- HfTiN in P2/m: HSE06 calculated band gap 0.00 eV
- RbGaAsH in P63mc: LDA calculated band gap 0.73 eV
- BaSrSn2N4 in I-4, periodic 1/1 multilayer: AM05 calculated band gap 1.31 eV
- CsLaCdS3 in Cmcm: HSE06 calculated band gap 3.52 eV
- BaPtSnGe2 in I4mm: HISS calculated band gap 0.00 eV
- CaCoSn in P4/nmm: r²SCAN calculated band gap 0.00 eV
- Bi2O3 in P-3m1: GW (G0W0 from HSE06) calculated band gap 1.99 eV [expt.: Bi2O3 (phase not stated): band gap = 2.8 eV (n-type)]
- GaBiSe in C2/m: LDA calculated band gap 0.24 eV
- chalcopyrite ZnGeAs2: PBEsol calculated band gap 0.15 eV [expt.: band gap = 1.15 eV]
- YInO3 in P6_3/mmc: TASK calculated band gap 3.53 eV [expt.: YInO3 (P63cm): band gap = 3.8 eV (powder, diffuse reflectance edge)]
- HfZrTi2Ge8 in Pmm2, periodic 2/2 multilayer: rMS-RPBEl calculated band gap 0.00 eV
- RbCuC2 in P4_2/mmc: HSE06 calculated band gap 3.28 eV